First-principles data

Within DFT-r2SCAN, LuCo3B2 (P6/mmm, No. 191) is found to have a spin magnetic moment μS on the cobalt atom of 0.57 μ_B. Within DFT-r2SCAN, rock-salt VN (Fm-3m) is found to have an average volume per atom of 8.9 Å³/atom. When it is measured, the volume is 8.77 Å³/atom (diffraction).